DFT results

Formula  Symmetry  observed  Theory  Mean atomic volume [A^3/atom]
delta′-NbN  -  volume = 10.55 Å³/atom (diffraction)  BEEF-vdW  10.8
Al4 As7 In4 N1  No. 160  -  HSE06  23.8